First-principles data

[r2SCAN+rVV10] KLiS [P4/nmm]: calculated smallest direct gap = 3.684 eV
[r2SCAN meta-GGA] La2CoNiO6(11-20) slab [R-3], 5.4 Å thick film: magnetic moment = 0.41 μB per atom
[WC] In3Te [P4/mmm]: mean Fermi velocity = 8.849 10⁵ m/s
[DFT (PBEsol)] BaCuCrAs2 [I-4m2], (100) surface, 8.1 Å film: work function = 3.66 eV
[r2SCAN meta-GGA] HfRe2 [P63/mmc]: formation energy = -0.46 eV per atom
[HSE12s] Ni3Al2 [Fdd2], Pd_Ni center (site 1 of 2), 1-in-18 replacement: density of states within about 0.4 eV of the Fermi level = 0.357 states/eV per atom
[DFT (PBEsol)] caesium tetrafluoroborate(001) slab [Pnma], 11.5 Å thick film: ionization energy = 8.46 eV
[DFT (PBEsol)] Ga3Al3P4As2 [Cm]: calculated widest gap near the Fermi level = 1.302 eV, calculated gap between filled and empty levels = 1.302 eV
[r2SCAN meta-GGA] Ga7Te10 [R32], Co substituting for Te (site 2 of 5), 1 in 20: net spin moment of the cell = 1 μB, largest spin moment on one atom = 1.264 μB
[v2-sregTM] Ba2MnZn2As2O2 [I4/mmm], Va_As^0 center, periodic cell with 36 atoms (remark: doubtful): spin polarisation near the Fermi level = -7.71 %
[HSE06 hybrid DFT] Hf3Pt2PdZnIn2 [Amm2], (010) surface, 19.3 Å film (remark: doubtful: it includes the strain energy of another functional's geometry): surface energy = 1.87 J/m²
[HISS] YMnC2(11-20) slab [P63/mmc], 5.0 Å thick film (remark: doubtful: the cells may differ in a second way, such as a distortion that only some of them made, so their differences needn't come from the stated change): magnetic moment = 0.70 μB per atom
[MS-B86bl] Mg4In3Ga2(001) slab [C2/m], 8.9 Å thick film (remark: doubtful: it includes the strain energy of another functional's geometry): surface energy = 0.66 J/m²
[TM] Zr2Ta2WC5 [C2/m], Hf_Zr center, 1-in-6 replacement (remark: doubtful: it includes the strain energy of another functional's geometry): substitution energy = -0.18 eV
[DFT-LDA] chalcopyrite copper gallium sulfide [I-42d], Au_Ga center, 12.5% Au substitution (remark: doubtful): net spin moment of the cell = 0.002 μB
[PBEsol+DMFT] Co2Pt, (110) film, about 7 Å thick ({100} on the underlying cubic axes), with Rh for the outermost Co: largest lasting moment of a d shell in the paramagnet = 1.090 μB, largest instantaneous moment of a d shell = 1.729 μB, mass enhancement of the quasiparticles = 2.184
[r2SCAN+SOC] Ta3WMo(110) slab [C2/m], 8.6 Å thick film: work function = 4.30 eV
[HSE06 hybrid DFT] Sr3NiPbO6 [R-3c], F_O center, 1-in-24 replacement: calculated widest gap near the Fermi level = 1.177 eV, calculated gap between filled and empty levels = 0.789 eV, net spin moment of the cell = 9 μB, largest spin moment on one atom = 1.704 μB
[optB86b-vdW] cubic aluminum nitride [F-43m]: volume = 10.6 Å³ per atom; vs observed: AlN (P63mc): volume 10.43 Å³/atom (diffraction)
[DFT-LDA] In5P2AsSb2 [Imm2], (100) surface, 6.5 Å film (remark: doubtful: it includes the strain energy of another functional's geometry): surface energy = 0.64 J/m²
[WC] TiAl2 [I4/mmm], Pb substituting for Al, 1 in 18 (remark: doubtful: it includes the strain energy of another functional's geometry): substitution energy = 1.56 eV
[HSE03] A15 V3Au, Sb_Au center, 25% Sb substitution: density of states within about 0.4 eV of the Fermi level = 0.789 states/eV per atom
[sX-LDA] ordered Al0.25Ga0.75Sb0.5As0.5 [Amm2] (remark: doubtful: it includes the strain energy of another functional's geometry): energy of mixing from Al2SbAs and Ga2SbAs in the Cmmm structure = 2.850 meV/atom
[r2SCAN+D3(BJ)-ATM] BaAu6Ge [R-3m]: formation energy = -0.31 eV per atom